Simulation summary

r2SCAN+D3(BJ)-ATM gives LiI in P6₃/mmc a volume of 31.3 Å³ per atom. Experiment gives LiI (Fm-3m) a volume of 27.00 Å³/atom (diffraction). DFT (PBEsol) predicts that ScCu4Cd in F-43m (+2.4% biaxial strain in the (110) plane) has a volume of 14.4 Å³ per atom. r2SCAN+D3(BJ) gives TaSnTiSe₆ in P3m1 (biaxially strained by +1% in the (101̄0) plane) a volume of 23.8 Å³ per atom. DFT (PBEsol) gives ordered MgS₀.₅Te₀.₅ in P3m1 a volume of 27.5 Å³ per atom. MACE-MPA-0 (machine-learned potential) predicts that Hg3ZnSeTe3 in Cm has a volume of 33.6 Å³ per atom. r2SCAN+rVV10 predicts that ordered Hf₀.₅Ti₀.₅S₂ in P3̄m1 (biaxially strained by +3.6% in the (0001) plane) has a volume of 21.9 Å³ per atom. DFT-LDA gives Al₃InLa in I4mm a volume of 21.6 Å³ per atom. DFT (r2SCAN) predicts that Ta₂WNbSi₄ in Pmm2 has a volume of 15.7 Å³ per atom. PET-OMAD-S+D3(BJ) (machine-learned potential) predicts that Sn₄SiS₄Se₆ in P3m1 has a volume of 21.7 Å³ per atom. DFT (PBEsol) gives Ba2GaNbO6 in Fm-3m a volume of 12.9 Å³ per atom. DFT (PBEsol) gives HgNa₂K₂As₂ in R3̄m a volume of 32.9 Å³ per atom. DFT (PBEsol) gives ZnSiAs2 in R3m (+1% biaxial strain in the (11-20) plane) a volume of 21.8 Å³ per atom.